{"compound": "cubic HfFeHg4", "space_group": "F-43m, No. 216", "method": "SevenNet-l3i5 (machine-learned potential)", "lowest optical phonon frequency at Γ (imaginary shown as negative) [1/cm]": -107.2}
{"compound": "monoclinic BaSnCuSe3", "space_group": "P21/m, No. 11", "method": "MACE-MPA-0 (machine-learned potential)", "lowest optical phonon frequency at Γ (imaginary shown as negative) [1/cm]": 36.84}
{"compound": "rhombohedral Nb6Cu7", "space_group": "R-3m, No. 166", "method": "DFT (PBEsol)", "lowest optical phonon frequency at Γ (imaginary shown as negative) [1/cm]": 90.79}
{"compound": "tetragonal MgSc2Fe", "space_group": "P4/mmm, No. 123", "system": "(001) biaxial strain, ε = -2%", "method": "SevenNet-0 (machine-learned potential)", "lowest optical phonon frequency at Γ (imaginary shown as negative) [1/cm]": 61.73}
{"compound": "InAlP2", "space_group": "P-4m2", "system": "+1% uniaxial strain along [001]", "method": "DFT (PBEsol)", "lowest optical phonon frequency at Γ (imaginary shown as negative) [1/cm]": 97.04, "average high-frequency dielectric constant": 9.563, "directionally averaged long-wavelength refractive index": 3.092, "expt.": "InAlP2 (alloy, F-43m): refractive index 2.9251 (film, at 1735.21 nm, spectroscopic ellipsometry at 1.735 µm)"}
{"compound": "monoclinic ordered K2Au2Sn0.5Si0.5", "space_group": "C2, No. 5", "method": "PET-MAD-S 1.6 (machine-learned potential)", "lowest optical phonon frequency at Γ (imaginary shown as negative) [1/cm]": 42.53}
{"compound": "rhombohedral Pb4Zn3Te7", "space_group": "R3m, No. 160", "method": "PET-OMat-S (machine-learned potential)", "lowest optical phonon frequency at Γ (imaginary shown as negative) [1/cm]": -32.93}
{"compound": "cubic Laves phase CaPt2", "method": "DFT (PBEsol)", "lowest optical phonon frequency at Γ (imaginary shown as negative) [1/cm]": 71.17}
{"compound": "monoclinic C4H4N8O2", "space_group": "P21/c, No. 14", "system": "P = 4.5 GPa", "method": "PET-OMAD-S+D3(BJ) (machine-learned potential)", "lowest optical phonon frequency at Γ (imaginary shown as negative) [1/cm]": 75.84}
{"compound": "rhombohedral IrPtNi2Al4", "space_group": "R-3m, No. 166", "method": "DFT (PBEsol)", "lowest optical phonon frequency at Γ (imaginary shown as negative) [1/cm]": 58.88}
{"compound": "trigonal Sr2CoZnO2S2", "space_group": "P3m1, No. 156", "method": "MACE-MPA-0 (machine-learned potential)", "lowest optical phonon frequency at Γ (imaginary shown as negative) [1/cm]": 58.61}
{"compound": "Ti5Ga", "space_group": "Cmmm", "method": "DFT (PBEsol)", "lowest optical phonon frequency at Γ (imaginary shown as negative) [1/cm]": 154.9}